First-principles data

At the SCAN level, TiNb<sub>3</sub>Ru [R3m] (remark: doubtful: it includes the strain energy of another functional's geometry) shows an energy of mixing from Ti4Ru and Nb4Ru in the R-3m structure of 31.43 meV/atom. According to HISS, Sc<sub>3</sub>Pt<sub>2</sub>Zn [P4/mmm] (remark: doubtful) has a density of states within about 0.2 eV of the Fermi level of 0.345 states/eV per atom. At the PET-MAD-S 1.6+D3(BJ) (machine-learned potential) level, gray elemental selenium (uniaxial [0001] strain of +3%) shows a mean lattice thermal conductivity at 300 K of 1.867 W/(m K), a lattice thermal conductivity across the c axis at 300 K of 0.663 W/(m K), a lattice thermal conductivity along the c axis at 300 K of 4.275 W/(m K) and a mean lattice thermal conductivity at 300 K with a single isotope of each element of 1.894 W/(m K). As measured, unstrained Se (P3121) has a thermal conductivity of 0.0137 W/(cm K), or 1.37 W/(m K) (in the basal plane, 273.2 K) and a thermal conductivity of 4.5 W/(m K) (along c, 300 K). As measured, unstrained Se (hexagonal, P3121) has a thermal conductivity of 0.02 W/(cm K) (300 K). At the DFT-LDA level, Ca<sub>2</sub>Au [Cmce] (uniaxial [100] strain of +1%) shows a density of states within about 0.2 eV of the Fermi level of 0.802 states/eV per atom. At the PBE0 level, HfZr2S2Se4 [P3m1] (+1.5% biaxial strain in the (0001) plane, other dimensions held) shows a theoretical smallest direct gap of 2.397 eV. At the GGA-PBEsol level, Al<sub>4</sub>NPAs<sub>2</sub> [I-4] shows an elastic constant C33 of 134.7 GPa, an elastic constant C44 of 67.76 GPa, a Poisson's ratio (Hill average) of 0.280, a Vickers hardness (empirical estimate) of 7.594 GPa, a longitudinal speed of sound in a polycrystal of 6.915 km/s and a transverse speed of sound in a polycrystal of 3.825 km/s. According to r²SCAN, TaAu [P4/mmm] (same cell size and shape as TaPt) has a density of states within about 0.2 eV of the Fermi level of 0.604 states/eV per atom, a mean Fermi velocity of 6.883 10⁵ m/s, a Drude plasma energy (mean over directions) of 7.362 eV, a Drude plasma energy (in the basal plane) of 8.079 eV, a Drude plasma energy (along c) of 5.664 eV and a resistivity times mean free path, ρλ (mean over directions) of 7.146 10⁻¹⁶ Ω m². At the evGW0@r2SCAN level, ZrTiSi<sub>2</sub>O<sub>8</sub> [Immm] (same cell size and shape as ZrTiGe<sub>2</sub>O<sub>8</sub>) shows a theoretical band gap of 3.3 eV. At the DFT-LDA level, Ag<sub>2</sub>InBS<sub>4</sub> [I-4] ((001) in-plane biaxial strain of +3%) shows a theoretical smallest direct gap of 1.085 eV. According to GGA-PBEsol, lithium selenogallate (LiGaSe<sub>2</sub>) [I-42d] (remark: without LO-TO splitting) has a highest zone-center phonon of 341 cm-1. According to HSE, NaKF2 [R-3m] has a theoretical band gap of 8.1 eV. According to r2SCANh, tetragonal AISe ((110) in-plane biaxial strain of +1%) has a volume of 28 Å³/atom. In experiments on unstrained AgInSe2 (I-42d), the volume is 27.00 Å³/atom (diffraction). According to EAM (force field), PdPt3 [I4/mmm] (on the lattice of PdCu3) has a lowest optical phonon at the zone centre (negative if imaginary) of 130.6 cm⁻¹. According to GGA-PBEsol, Ti<sub>3</sub>Zn<sub>2</sub>Ga [P4/mmm] ((001) in-plane biaxial strain of -1.5%) has a density of states within about 0.2 eV of the Fermi level of 0.951 states/eV per atom, an energy relative to the unstrained cell of 3.024 meV/atom and a mean in-plane stress, positive in tension of -2.200 GPa. At the PET-OMAD-S (machine-learned potential) level, CaY<sub>3</sub>Pt<sub>4</sub>Zn<sub>2</sub> [C2] (same cell size and shape as CaY<sub>3</sub>Pt<sub>4</sub>Cd<sub>2</sub>) (remark: without LO-TO splitting) shows a highest zone-center phonon of 226 cm-1. According to r²SCAN, rock-salt titanium(IV) carbide (uniaxial [111] strain of +1%) has a lattice constant a of 4.336 Å, a density of 4.879 g/cm³, a mean distance to the nearest neighbour of 2.168 Å, a shortest distance from C to its first shell of neighbours of 2.168 Å, a longest distance from C to its first shell of neighbours of 2.168 Å and a mean transverse strain of -0.217 %. As measured, unstrained TiC (Fm-3m) has a = 4.318 Å (298 K) and a density of 4.94 g/cm³ (theoretical density). According to r²SCAN, HfSn<sub>5</sub>Se<sub>12</sub> [C2] (remark: doubtful: the cell and its end members may not have kept one structure) has an energy of mixing from SnSe2 and HfSe2 in the Fdd2 structure of 50.87 meV/atom. At the GGA-PBEsol level, Lu<sub>6</sub>Pb<sub>3</sub>O<sub>2</sub> [I4/mmm] (same cell size and shape as La<sub>6</sub>Pb<sub>3</sub>O<sub>2</sub>) (remark: doubtful: a control may not isolate what it is meant to, or may not be quite as described) shows a density of states within about 0.4 eV of the Fermi level of 0.566 states/eV per atom. At the SCAN level, Ge<sub>2</sub>Se<sub>3</sub> [R-3m] (remark: doubtful: it includes the strain energy of another functional's geometry) shows a formation energy of -0.2 eV/atom. According to DFT-LDA, V<sub>5</sub>RhSi<sub>2</sub> [P-4m2] (remark: doubtful: it includes the strain energy of another functional's geometry) has a formation energy of -0.6 eV/atom. According to HSE, TaVNi<sub>6</sub> [Cmmm] has a volume of 11 Å³/atom. According to r2SCAN+D3(BJ)+SOC, ZrAgGe<sub>2</sub> [P4/nmm] has a formation energy of -0.4 eV/atom. At the r²SCAN level, NbCu5 [F-43m] (at 6 GPa) shows a volume of 12 Å³/atom. According to r2SCANh, Ba<sub>2</sub>Er<sub>2</sub>O<sub>5</sub> [C2/m] ((010) plane strained biaxially by +2.25%, remaining dimensions unchanged) has a theoretical band gap of 4.3 eV. At the GGA-PBEsol level, Ba3Se2Te [P-3m1] shows a static dielectric constant of 14. At the GGA-PBEsol level, W2Al [I4/mcm] shows a resistivity at 300 K of 56 μΩ cm. According to PET-OMat-S (machine-learned potential), La<sub>2</sub>ZrNbGe<sub>2</sub> [Immm] has a bulk modulus of 58 GPa. At the GGA-PBEsol level, Ta2NbN3 [Ima2] shows a formation energy of -1.3 eV/atom. According to PET-OMAD-S (machine-learned potential), CdBe<sub>5</sub>S<sub>5</sub>Se [P3m1] has a shear modulus (Hill average) of 44.57 GPa, a Young's modulus (Hill average) of 112.9 GPa, an elastic constant C11 of 138.4 GPa, an elastic constant C12 of 48.70 GPa, an elastic constant C13 of 41.53 GPa and an elastic constant C33 of 190.0 GPa. At the BEEF-vdW level, Ru4Zn3NiP4 [P-43m] shows a formation energy of -0.1 eV/atom. At the GGA-PBEsol level, Y<sub>3</sub>Au<sub>2</sub>In [P4/mmm] ((100) in-plane biaxial strain of -2%) shows a volume of 23 Å³/atom. At the r2SCAN+SOC level, W<sub>3</sub>Mo<sub>3</sub>SnGe [R3] shows a theoretical band gap of 0.0 eV.